r2SCAN gives orthorhombic TaIr (No. 63) a cell volume per atom of 16.4 Å³ per atom. In the lab, TaIr (Pmma) shows a volume of 15.47 Å³/atom (diffraction).

PET-OMAD-S (machine-learned potential) predicts that Nb4Al3 (P6/mmm) (remark: without LO-TO splitting) has a highest phonon wavenumber at q = 0 (without LO–TO splitting) of 496 cm⁻¹.

PBEsol+DMFT gives rhombohedral NiGaSi₂O₆ (No. 146) (R3 order with 46% unlike pairs) a maximum PM-phase persistent d-shell moment of 0.962 Bohr magnetons and a maximum equal-time d-shell moment of 1.011 Bohr magnetons.

rev-vdW-DF2 predicts that simple cubic tin (remark: doubtful) has an average electron speed at the Fermi level of 12.96 10⁵ m/s, a stiffness matrix element C11 of 103.3 GPa and a stiffness matrix element C12 of 10.94 GPa.

PBEsol predicts that Rh4Cu3Ag2 (Imm2) has a cell volume per atom of 13.6 Å³ per atom.

WC predicts that ZnHF (Pmn21) has a calculated minimum direct band gap of 3.047 eV.

HSE06 gives monoclinic Mn₆Fe₃Co₂Ni (No. 8) (+1% biaxial strain in the (001) plane) a calculated band gap of 0.00 eV.

PET-OMat-S (machine-learned potential) gives trigonal HfZrSnSe₆ (No. 156) a cell volume per atom of 25.5 Å³ per atom.

revTPSS predicts that Hf4TiBN4 (I4/m) has an electronic DOS in a window of about ±0.2 eV centered on the Fermi energy of 0.283 states/eV per atom.

HSE06 gives Ac2HfN2O2 (I4/mmm) a R(589 nm) of 18.11 %, a n(589 nm) of 2.482, an Im(ñ) at 589 nm of 0.002, a n(193 nm) of 2.266 and an Im(ñ) at 193 nm of 0.931.

optPBE-vdW predicts that ScNi2 (Fd-3m) has a softest optical mode frequency at q = 0 (negative if unstable) of 97.09 cm⁻¹.

HSE06 predicts that LuMgSn2 (P4/nmm) has a softest optical mode frequency at q = 0 (negative if unstable) of 54.72 cm⁻¹.

r2SCAN predicts that La4NiPdN4 (Cmmm) (+2.4% biaxial strain in the (001) plane) has an energy difference ΔE with respect to the unstrained lattice of 13.86 meV/atom and an average in-plane stress (tensile positive) of 5.187 GPa.

MN15 gives tetragonal AgAuZnSiS₄ (No. 82) a calculated band gap of 3.60 eV.

HSE12 gives tetragonal Ta₆VCrMn₈ (No. 139) a calculated band gap of 0.00 eV.

PBEsol+DMFT gives monoclinic RuAlO₄ (No. 14) a maximum PM-phase persistent d-shell moment of 2.234 Bohr magnetons and a maximum equal-time d-shell moment of 2.586 Bohr magnetons.

PBEsol gives Ba2InSbP (P21/m) (at 2 GPa) an electronic DOS in a window of about ±0.2 eV centered on the Fermi energy of 0.504 states/eV per atom.

PBEsol gives InSnSb (P63mc) an enthalpy of formation of -0.01 eV/atom.

v2-sregTM gives monoclinic Ca₄Au₂S (No. 11) an electronic DOS in a window of about ±0.4 eV centered on the Fermi energy of 0.532 states/eV per atom.

PBEsol+DMFT gives rhombohedral CdCr₂VO₆ (No. 146) (+2% uniaxial strain along [11-20]) a calculated band gap of 0.81 eV.

PBEsol predicts that tetragonal CdSc₂CSn (No. 123) has a calculated density of 6.072 g/cc, a ⟨d_NN⟩ of 2.430 Å, a lattice parameter along the a axis of 4.522 Å and a unit-cell edge length c of 4.454 Å.

OFR2 predicts that trigonal Ge₂In₂S₅ (No. 164) (remark: doubtful: it includes the strain energy of another functional's geometry) has an enthalpy of formation of -0.48 eV/atom.

r2SCAN predicts that HfWO5 (C2/m) (Cm order with 86% unlike pairs) has a configurational energy (Pm ordering taken as zero) of -84.79 meV/atom.

r2SCAN-L gives cubic MnPtCoGe (No. 216) an electronic DOS in a window of about ±0.2 eV centered on the Fermi energy of 0.319 states/eV per atom, an average electron speed at the Fermi level of 5.314 10⁵ m/s, a spin polarization near E_F of 43.30 % and a max. atomic spin moment m_s of 3.810 Bohr magnetons.